Simulation summary

GGA-PBEsol gives NbCoAl (Cmcm, No. 63) a compression modulus of 197 GPa.
the RPA on a reaction (on r2SCAN's orbitals) gives K2LiAlH6 (R-3m) a RPA H₂ release energy of 1.03 eV per molecule.
diffusion Monte Carlo on cohesion (with LDA's fixed nodes, against r2SCAN+rVV10) gives TeSe5 (C2) a change in cohesive energy on going from DFT to diffusion QMC of -0.23 eV/atom.
HSE gives La₃Mn₂S₆Br (P2₁, No. 4) a theoretical direct gap E_g^dir of 2.91 eV.
r²SCAN gives ordered ZnTe₀.₅S₀.₅ (Cm, No. 8) a compression modulus of 61 GPa.
r²SCAN gives Ta₄NiGa (P4/mcc, No. 124) a ρ of 14.60 g/cm^3, a decomposition energy (negative if stable) of -6 meV/atom, an atomisation energy per atom of 6.84 eV/atom and a density of states at the Fermi level of 0.50 per eV per atom.
r2SCAN+U gives Bi₃CuO₆ (P2/m, No. 10) a net magnetic moment μ of 0.00 Bohr magnetons per atom.
PBEsol+DMFT at 600 K, paramagnetic predicts that Sr₃Mn₂O₇ (I4/mmm, No. 139) has a largest DMFT instantaneous local moment m_inst along the spin quantisation axis of 3.14 μ_B, a largest dynamically screened local magnetic moment along a single axis in the paramagnetic phase (DMFT) of 2.93 μ_B and a DMFT bandgap E_g in the PM phase of 1.1 eV.
r²SCAN predicts that BeSnP2 (I-42d) has a modulus of rigidity of 55 GPa and a modulus of elasticity in tension of 134 GPa.
GW (G0W0 from HSE06) predicts that CdAlSbTe (R3m, No. 160) has a theoretical band-gap energy of 2.13 eV.
r²SCAN predicts that the (10-1) surface of NbAs₂ (C2/m, No. 12) has a work function of 5.11 eV.
r²SCAN predicts that Al3BC (P63/mmc) has a volume per atom of 12.1 Å³ per atom.
HSE gives Ba2InOsO6 (Fm-3m) a largest atom-resolved magnetic moment of 1.42 μ_B, a J_s of 0.00 T and an energy gain of the FM state over the most stable alternative spin configuration of -22 meV per magnetic atom.
r²SCAN predicts that ordered Hf₁.₅Zr₀.₅C (R-3m, No. 166) has a modulus of rigidity of 66 GPa and a modulus of elasticity in tension of 171 GPa.
r²SCAN predicts that rock-salt ZrC (Fm-3m) has a modulus of rigidity of 171.7 GPa and a modulus of elasticity in tension of 413 GPa. In experiments on ZrC (Fm-3m), the shear modulus is 166 GPa (isotropic average) and the Young's modulus is 410 GPa (cubic).
derived from the RPA on the volume (on r2SCAN's orbitals) gives ZrTiCo (Imma) a ρ_RPA of 6.72 g/cm^3.
r2SCAN+U+rVV10 predicts that FeOBr (Pmmn, No. 59) has a volume per atom of 18.0 Å³ per atom.
r2SCAN+rVV10 predicts that the (012) surface of Sm₄InSe₂ (Cmcm, No. 63) has a work function of 3.61 eV.
HSE06+D3 gives PbB₂Se₄ (I422, No. 97) a theoretical band-gap energy of 2.58 eV.
r2SCAN+U gives the (100) surface of Na₂Ti₄O₉ (C2/m, No. 12) an ionisation energy of 5.84 eV.
r²SCAN predicts that Mg₂Cu₃Zn (P6₃/mmc, No. 194) has a volume per atom of 14.3 Å³ per atom.
r²SCAN gives NiRh₆Ga₅ (Immm, No. 71) a compression modulus of 214 GPa.
r²SCAN gives the (111) surface of Y₃Cu₂ (P4/mbm, No. 127) an E_surf of 1.13 J/m2.
r²SCAN predicts that YIrSn (Pnma, No. 62) has a modulus of rigidity of 37 GPa and a modulus of elasticity in tension of 102 GPa.
AFQMC on cohesion (with the RPA's size correction) predicts that SrMg₂P₂ (P-3m1, No. 164) has an AFQMC cohesive energy of 3.51 eV/atom and a proportion of the cohesion energy arising from correlation effects of 37.6 %.
G0W0 with the Bethe-Salpeter equation (from r2SCAN) predicts that La₂Hf₂O₇ pyrochlore has a theoretical optical energy gap from BSE on top of G0W0 of 6.04 eV, an energy of the lowest-lying direct excitonic state at the G₀W₀+BSE level of 6.04 eV and a theoretical binding energy of the exciton associated with the optical gap of 0.41 eV. As measured, La2Hf2O7 (Fd-3m) has a band gap of 5.6 eV (film, photoconductivity).
r²SCAN gives the (113) surface of Mg₂AgCd₈ (P4/mmm, No. 123) an E_surf of 0.57 J/m2.
r²SCAN predicts that the (105) surface of Mn₃Fe₄ (I4/mmm, No. 139) has an E_surf of 2.25 J/m2.
r2SCAN+U predicts that the (101) surface of Li₄Fe₃GaO₈ (P-4m2, No. 115) has an E_surf of 0.94 J/m2.
r²SCAN predicts that the (11-20) surface of Mn₄Co₃ (R-3, No. 148) has a work function of 3.90 eV.
r2SCAN+U predicts that LiNi₃AlO₅ (Cm, No. 8) has a volume per atom of 8.7 Å³ per atom.
r2SCAN+U+rVV10 gives 3R-CuCrO₂ an E_f of -1.76 eV/atom. Experimentally, it has a formation enthalpy of -670.8 kJ/mol (delafossite 3R, powder, 298 K, third-law analysis of literature emf data with measured heat capacity).